DD-RSH-CAM predicts that ScCuOS (R-3m) has a theoretical E_gap of 2.90 eV.

vdW-DF2 gives CoNiAs (P4/nmm) a theoretical E_gap of 0.00 eV.

MACE-MPA-0 (machine-learned potential) gives ThCr2Si2-type LaCo2P2 (external pressure of 2 GPa) a volume of 15.7 A^3/atom.

PBEsol gives WC-type molybdenum phosphide (ε_biax = -1.5% in the (11-20) plane) a theoretical E_gap of 0.00 eV. In the lab, unstrained MoP (P-6m2) shows a band gap of 0 eV (a metal, no gap).

HSE06 predicts that MoFe2ScN (P4/mmm) (in the unit cell of MoFe2GaN) has a theoretical E_gap of 0.00 eV.

r2SCAN+rVV10 predicts that tin sesquisulfide (R-3m) has a density ρ of 4.796 g/cc, a ⟨dNN⟩ of 2.644 angstrom, a unit-cell edge length a of 3.845 angstrom, a lattice constant c of 27.06 angstrom and an average S-site bond length (first coordination sphere) of 2.703 angstrom. Measurements on Sn2S3 (ottemannite, Pnma) find a density of 4.806 g/cm³ (calculated from X-ray cell).

r2SCAN predicts that cubic aluminum arsenide (-3% uniaxial strain parallel to [110]) has a volume of 22.5 A^3/atom. Experimentally, unstrained AlAs (F-43m) has a volume of 22.67 Å³/atom (diffraction).

PET-OMat-S (machine-learned potential) gives MgZnS2 (I-42d) a volume of 21.6 A^3/atom.

r2SCAN+SOC gives Na2AcLuTe4 (P2/m) a volume of 34.0 A^3/atom.

LDA predicts that Na3LiTe2 (P-4m2) has a lowest optical-branch frequency at the BZ center (negative for an imaginary mode) of 63.30 1/cm.

r2SCAN+D3(BJ) predicts that K3AgO2 (Ibam) has a volume of 19.8 A^3/atom. In the lab, K3AgO2 (P212121) shows a volume of 21.24 Å³/atom (diffraction).

PET-OMat-S (machine-learned potential) gives SrGe2Se3 (P-3m1) a lowest optical-branch frequency at the BZ center (negative for an imaginary mode) of -64.62 1/cm.